First-principles data

crystal; symmetry; case; theory; remark; result; experiment
Ni6V6O19Cl2; No. 1; short dopant–dopant distance; HSE; doubtful; "calculated maximum bandgap in the neighbourhood of the Fermi energy 1.942 eV; calculated highest occupied to lowest unoccupied eigenvalue gap 1.942 eV; cell spin magnetic moment 12 μB; largest single-site spin moment (m_max) 1.751 μB"; -
Sr2CoB2O6; No. 12; Lu_{Sr} center, substitution level 1/6; GGA-PBEsol; not the ground state; "calculated maximum bandgap in the neighbourhood of the Fermi energy 0.770 eV; calculated highest occupied to lowest unoccupied eigenvalue gap 0.000 eV"; undoped Sr2CoB2O6 (C2/m): band gap 3.5 eV (powder, UV-vis diffuse reflectance)
LiLaC2O6; No. 15; Cl_{O} center (site 3 of 3), substitution level 1/24; M06-SX; -; "calculated maximum bandgap in the neighbourhood of the Fermi energy 3.438 eV; calculated highest occupied to lowest unoccupied eigenvalue gap 3.438 eV; cell spin magnetic moment 1 μB; largest single-site spin moment (m_max) 0.362 μB"; -
BeCN2; No. 119; Ge_{C} center, substitution level 1/9; DSH; -; "calculated maximum bandgap in the neighbourhood of the Fermi energy 5.165 eV; calculated highest occupied to lowest unoccupied eigenvalue gap 5.165 eV"; -